{"compound": "PdCuSn₈ intermetallic", "space_group": "#21", "system": "in the unit cell of PdAuSn₈", "method": "TPSS", "theoretical band gap E_g [eV]": 0.00}
{"compound": "FeMo2", "space_group": "P-3m1", "system": "P-3m1 order with 50% unlike pairs", "method": "PBEsol", "average DOS within approximately ±0.4 eV of the Fermi level [states/eV per atom]": 0.790, "spin polarization near E_F [%]": 14.94, "largest local magnetic moment (spin contribution) [Bohr magnetons]": 2.293}
{"compound": "Na₄MnF₇ (sodium manganese fluoride)", "space_group": "#119", "method": "PBE+U", "enthalpy of formation [eV atom⁻¹]": -2.87}
{"compound": "In₂Ga₂SSe₃", "space_group": "#156", "method": "PBE+D3(BJ)", "volume per atom [Å³ per atom]": 26.1}
{"compound": "CsRbPb₂I₆ (cesium rubidium lead iodide)", "space_group": "#123", "method": "PBE+D3(BJ)", "effective mass of electrons [m_e]": 0.16}
{"compound": "LaScNiO₄ (lanthanum scandium nickel oxide)", "space_group": "#107", "system": "at 6 GPa", "method": "PBEsol", "a-axis length [angstrom]": 3.630, "cell parameter along the c axis [angstrom]": 11.93, "mass per unit volume [g cm⁻³]": 6.476, "mean NN distance [angstrom]": 1.964, "shortest Sc nearest-neighbour distance [angstrom]": 2.023, "largest Sc–ligand distance in the first coordination shell [angstrom]": 2.023}
{"compound": "RbF", "space_group": "F-43m", "method": "PBE", "theoretical band gap E_g [eV]": 4.67, "experiment": "RbF (Fm-3m): band gap 10.0 eV (approximate value)"}
{"compound": "CdHgSe₂ (cadmium mercury selenide)", "space_group": "#160", "method": "SevenNet-l3i5 (machine-learned potential)", "volume per atom [Å³ per atom]": 30.4}
{"compound": "TiV₃O₈ (titanium vanadium oxide)", "space_group": "#10", "method": "rVV10", "magnetic moment [μB/atom]": 0.25}
{"compound": "D023 HfAl₃", "space_group": "#139", "method": "r2SCAN", "volume per atom [Å³ per atom]": 16.8}
{"compound": "Co₆GeSi₅", "space_group": "#25", "system": "-2.25% uniaxial deformation along [001], cell otherwise fixed", "method": "PBEsol", "average DOS within approximately ±0.4 eV of the Fermi level [states/eV per atom]": 0.691, "spin polarization near E_F [%]": -5.53, "largest local magnetic moment (spin contribution) [Bohr magnetons]": 0.418, "strain energy [meV/atom]": 7.607, "applied uniaxial stress (σ > 0 for tension) [GPa]": -10.08}
{"compound": "Ga₂Al₂Se₃S", "space_group": "#156", "method": "LDA", "volume per atom [Å³ per atom]": 23.0}
{"compound": "NaSrTa2O6", "space_group": "Cmmm", "method": "r2SCAN", "volume per atom [Å³ per atom]": 12.7}
{"compound": "Au3TaSe2Te2", "space_group": "Cmm2", "method": "PBEsol", "volume per atom [Å³ per atom]": 28.3}
{"compound": "lautite (CuAsS)", "method": "LDA", "volume per atom [Å³ per atom]": 18.4, "experiment": "volume 19.37 Å³/atom (diffraction)"}
{"compound": "In2B4N3P3", "space_group": "Amm2", "method": "PBE+D3(BJ)", "a-axis length [angstrom]": 6.671, "cell length b [angstrom]": 3.182, "cell parameter along the c axis [angstrom]": 17.10, "mass per unit volume [g cm⁻³]": 3.731, "mean NN distance [angstrom]": 1.698}
{"compound": "V₄Ni₄SnSi₃ (vanadium nickel tin silicide)", "space_group": "#215", "system": "-2.4% strain applied along the [111] axis", "method": "PBE", "magnetic moment [μB/atom]": 0.32}
{"compound": "TlGaPAs", "space_group": "#160", "method": "PET-MAD-S 1.6 (machine-learned potential)", "Hill-averaged shear modulus G_H [GPa]": 28.58, "Hill Young's modulus E_H [GPa]": 73.69, "elastic stiffness c11 [GPa]": 97.12, "elastic stiffness c12 [GPa]": 36.15, "elastic stiffness c13 [GPa]": 34.72, "elastic stiffness c33 [GPa]": 120.8}
{"compound": "Ga₂Al₂N₃As", "space_group": "#8", "system": "-0.75% strain applied along the [001] axis", "method": "PBE", "a-axis length [angstrom]": 12.49, "cell length b [angstrom]": 3.389, "cell parameter along the c axis [angstrom]": 5.849, "mass per unit volume [g cm⁻³]": 4.680, "mean NN distance [angstrom]": 2.013, "shortest As nearest-neighbour distance [angstrom]": 2.288}
{"compound": "TaW₂Mo₂ intermetallic", "space_group": "#12", "system": "(001) plane strained biaxially by +1.6%, remaining dimensions unchanged", "method": "EAM (force field)", "strain energy [meV/atom]": 15.28, "average in-plane stress (tensile positive) [GPa]": 9.154}
{"compound": "Pb₂TiSnO₆ (lead titanium tin oxide)", "space_group": "#25", "method": "GW (G₀W₀@PBEsol)", "theoretical minimum vertical band gap [eV]": 3.714}
{"compound": "GeSe", "system": "2D sheet", "method": "PBE", "lowest q = 0 optical phonon frequency ν_opt (minus sign if imaginary) [cm⁻¹]": 72.98}
{"compound": "In₂BiF (indium bismuth fluoride)", "space_group": "#129", "system": "(001) biaxial strain, ε = -0.8%", "method": "LDA", "theoretical band gap E_g [eV]": 0.00}
{"compound": "Ta₅VN₃ (tantalum vanadium nitride)", "space_group": "#8", "method": "MACE-MPA-0 (machine-learned potential)", "enthalpy of formation [eV atom⁻¹]": -0.88}
{"compound": "RbCd2BO3F2", "space_group": "R32", "method": "mBJ", "effective mass of electrons [m_e]": 0.77}
{"compound": "Ag₃Bi intermetallic", "space_group": "#221", "method": "r2SCAN", "volume per atom [Å³ per atom]": 20.4}
{"compound": "BeMgO₂ (beryllium magnesium oxide)", "space_group": "#156", "method": "SevenNet-0 (machine-learned potential)", "B_0 [GPa]": 136}
{"compound": "HfGeN₂", "space_group": "#123", "method": "PBE", "volume per atom [Å³ per atom]": 12.0}
{"compound": "Pd", "system": "at 4.5 GPa", "method": "GFN1-xTB (tight binding)", "volume per atom [Å³ per atom]": 15.4, "experiment": "Pd (Fm-3m) at ambient pressure: volume 14.75 Å³/atom (diffraction)"}
{"compound": "Li₆SiMoO₈", "space_group": "#6", "system": "(001) biaxial strain, ε = +3%", "method": "PBE", "remark": "doubtful", "effective mass of electrons [m_e]": 6.15}
{"compound": "InGaAlAs₃ (indium gallium aluminum arsenide)", "space_group": "#156", "method": "PBE", "a-axis length [angstrom]": 4.158, "cell parameter along the c axis [angstrom]": 10.23, "mass per unit volume [g cm⁻³]": 4.730, "mean NN distance [angstrom]": 2.512}
{"compound": "YSc₂GaN₄ (yttrium scandium gallium nitride)", "space_group": "#139", "system": "in the unit cell of YSc₂InN₄", "method": "HSE06", "theoretical band gap E_g [eV]": 1.65}